Calculated properties

With r2SCAN, we obtain for cubic S2Sn (space group #227) a mean linear thermal expansion (1000 K) of 10.0 ppm/K and a mean linear thermal expansion (1300 K) of 10.1 ppm/K.
Calculations on double perovskite CoMnO6Y2 with r2SCAN+U yield a mean linear thermal expansion (100 K) of 3.1 ppm/K, a mean linear thermal expansion (200 K) of 6.3 ppm/K, a mean linear thermal expansion (300 K) of 8.0 ppm/K, a mean linear thermal expansion (400 K) of 8.8 ppm/K, a mean linear thermal expansion (500 K) of 9.2 ppm/K and a mean linear thermal expansion (700 K) of 9.6 ppm/K.
Calculations on orthorhombic GaO6Y3 (space group #36) with r2SCAN yield a mean linear thermal expansion (1000 K) of 9.8 ppm/K and a mean linear thermal expansion (1300 K) of 9.9 ppm/K.
With r2SCAN+rVV10, we obtain for rhombohedral Bi (space group R-3m) a mean linear thermal expansion (100 K) of 11.9 ppm/K, a mean linear thermal expansion (200 K) of 12.4 ppm/K, a mean linear thermal expansion (300 K) of 12.5 ppm/K, a mean linear thermal expansion (400 K) of 12.5 ppm/K, a mean linear thermal expansion (500 K) of 12.5 ppm/K and a mean linear thermal expansion (700 K) of 12.5 ppm/K. In the lab, Bi (R-3m) shows a linear thermal expansion coefficient of 13.5 10⁻⁶/K (trigonal, 298 K).
With r2SCAN, we obtain for δ-Ni2Al3 (space group P-3m1) a mean linear thermal expansion (1000 K) of 11.2 ppm/K and a mean linear thermal expansion (1300 K) of 11.3 ppm/K.
Calculations on Nb2C (space group P-3m1) with r2SCAN yield a mean linear thermal expansion (100 K) of 2.1 ppm/K, a mean linear thermal expansion (200 K) of 3.8 ppm/K, a mean linear thermal expansion (300 K) of 4.6 ppm/K, a mean linear thermal expansion (400 K) of 5.0 ppm/K, a mean linear thermal expansion (500 K) of 5.3 ppm/K and a mean linear thermal expansion (700 K) of 5.5 ppm/K. In the lab, Nb2C (phase not stated) shows a linear thermal expansion coefficient of 8.7 10⁻⁶/K.
With r2SCAN, we obtain for SrIn2O4 (space group Pnma) a mean linear thermal expansion (100 K) of 4.3 ppm/K, a mean linear thermal expansion (200 K) of 7.7 ppm/K, a mean linear thermal expansion (300 K) of 9.3 ppm/K, a mean linear thermal expansion (400 K) of 10.0 ppm/K, a mean linear thermal expansion (500 K) of 10.4 ppm/K and a mean linear thermal expansion (700 K) of 10.7 ppm/K.
With r2SCAN, we obtain for RuB (space group P-6m2) a mean linear thermal expansion (100 K) of 1.6 ppm/K, a mean linear thermal expansion (200 K) of 3.9 ppm/K, a mean linear thermal expansion (300 K) of 5.3 ppm/K, a mean linear thermal expansion (400 K) of 6.0 ppm/K, a mean linear thermal expansion (500 K) of 6.4 ppm/K and a mean linear thermal expansion (700 K) of 6.9 ppm/K.
Calculations on hexagonal B2LaRu3 (space group #191) with r2SCAN yield a mean linear thermal expansion (100 K) of 5.5 ppm/K, a mean linear thermal expansion (200 K) of 8.0 ppm/K, a mean linear thermal expansion (300 K) of 9.1 ppm/K, a mean linear thermal expansion (400 K) of 9.7 ppm/K, a mean linear thermal expansion (500 K) of 10.0 ppm/K and a mean linear thermal expansion (700 K) of 10.4 ppm/K.
With r2SCAN+rVV10, we obtain for cubic BeHg3Te4 (space group #215) a mean linear thermal expansion (1000 K) of 7.8 ppm/K and a mean linear thermal expansion (1300 K) of 7.8 ppm/K.
With r2SCAN+rVV10, we obtain for wurtzite AsIn (space group #186) a mean linear thermal expansion (100 K) of 2.1 ppm/K, a mean linear thermal expansion (200 K) of 4.4 ppm/K, a mean linear thermal expansion (300 K) of 5.0 ppm/K, a mean linear thermal expansion (400 K) of 5.2 ppm/K, a mean linear thermal expansion (500 K) of 5.3 ppm/K and a mean linear thermal expansion (700 K) of 5.4 ppm/K. As measured, AsIn (F-43m) has a linear thermal expansion coefficient of 4.52 10⁻⁶/K (300 K).
With r2SCAN, we obtain for CoSb3 skutterudite a mean linear thermal expansion (1000 K) of 9.0 ppm/K and a mean linear thermal expansion (1300 K) of 9.1 ppm/K.